| Crystal | Space group | System | Functional | Remark | Result | experiment |
|---|---|---|---|---|---|---|
| hexagonal CN2Nb3 | #187 | (0001) plane strained biaxially by -3% | DFT-PBE | - | density of states within about 0.2 eV of the Fermi energy 0.385 states/eV per atom; energy relative to the unstrained structure 46.36 meV per atom; ⟨σ_∥⟩ (tension positive) -23.25 GPa | - |
| B1 cadmium selenide | - | uniaxial strain ∥ [111]: +1.2% | DFT-PBEsol | doubtful | density of states within about 0.2 eV of the Fermi energy 0.169 states/eV per atom | - |
| tetragonal CoIrSi4 | #123 | at the lattice parameters of CoNiSi4 | DFT (LDA) | - | density of states within about 0.2 eV of the Fermi energy 0.319 states/eV per atom | - |
| nickeline (nickel arsenide) | #194 | - | vdW-DF2 | - | density of states within about 0.2 eV of the Fermi energy 0.670 states/eV per atom; average electron speed at the Fermi level 5.022 10⁵ m/s | - |
| hexagonal ordered Co2Ge0.5Sn0.5 | #187 | at p = 7.5 GPa | WC | - | density of states within about 0.2 eV of the Fermi energy 1.198 states/eV per atom | - |
| hcp Zn | P63/mmc | - | PBE+D3(BJ) | - | density of states within about 0.2 eV of the Fermi energy 0.187 states/eV per atom; average electron speed at the Fermi level 14.90 10⁵ m/s | - |
| Si2CGe | P-4m2 | -2% biaxial strain in the (001) plane | WC | - | density of states within about 0.2 eV of the Fermi energy 0.239 states/eV per atom | - |
| hexagonal ClKNNb | #187 | - | DFT-PBE | doubtful: the k-mesh, or the interpolation on it, may be too coarse | density of states within about 0.2 eV of the Fermi energy 0.540 states/eV per atom | - |
| trigonal N2TaW | #156 | uniaxial strain ∥ [0001]: +1% | DFT (r2SCAN) | - | density of states within about 0.2 eV of the Fermi energy 0.764 states/eV per atom; average electron speed at the Fermi level 2.631 10⁵ m/s; energy relative to the unstrained structure 1.322 meV per atom; uniaxial stress (+ tensile, − compressive) 3.141 GPa | - |
| rhombohedral CHfNNb | #160 | uniaxial strain ∥ [0001]: -1% | RPBE | - | density of states within about 0.2 eV of the Fermi energy 0.346 states/eV per atom; average electron speed at the Fermi level 6.429 10⁵ m/s; energy relative to the unstrained structure 1.479 meV per atom; uniaxial stress (+ tensile, − compressive) -3.771 GPa | - |
| L12 LaPb3 | - | - | DFT-PBE | - | density of states within about 0.2 eV of the Fermi energy 0.643 states/eV per atom; polarization-averaged intraband plasma energy 6.347 eV; directionally averaged resistivity–mean free path product 10.62 10⁻¹⁶ Ω m² | - |
| trigonal SiC (silicon carbide) | #156 | at p = 1 GPa | GFN1-xTB (tight binding) | doubtful: it relaxed to a cell whose proportions differ from the given one's by over 8% | density of states within about 0.2 eV of the Fermi energy 0.203 states/eV per atom | - |
| tetragonal Li2NbSe2 | #115 | - | DFT-PBEsol | - | density of states within about 0.2 eV of the Fermi energy 1.055 states/eV per atom | - |
| tetragonal AgIn2Ni3 | #107 | - | DFT-PBEsol | - | density of states within about 0.2 eV of the Fermi energy 0.638 states/eV per atom | - |
| cubic Co (cobalt) | #225 | - | DFT-PBEsol | - | density of states within about 0.2 eV of the Fermi energy 1.142 states/eV per atom; average electron speed at the Fermi level 3.741 10⁵ m/s; spin polarisation near the Fermi level -73.83 %; G_VRH 113.7 GPa; Hill-averaged Young's modulus 294.1 GPa; elastic constant C11 326.0 GPa | Young's modulus 199.7 GPa (β (fcc), 298 K), C11 225 GPa (298 K); Co (P63/mmc): shear modulus 79 GPa |
| tetragonal VMoO5 (vanadyl molybdate) | #107 | - | MS2 | - | density of states within about 0.2 eV of the Fermi energy 0.300 states/eV per atom | - |